Simulation summary

C6Si5Sn (Cm), -3.6% (001) biaxial strain by r2SCAN → atomic volume 10.6 Å3/atom
CoTiNi2Ge4 (Pm), +3% biaxial strain in the (100) plane by PBE → atomic volume 15.1 Å3/atom
Zn4SnSe5 (R-3m) by PBEsol → atomic volume 20.2 Å3/atom
Mg2O4Si (Fd-3m), -3% (001) biaxial strain by rigid-ion Morse (force field) → atomic volume 9.3 Å3/atom [measured: unstrained Mg2O4Si (Fd-3m): volume 9.36 Å³/atom (diffraction)]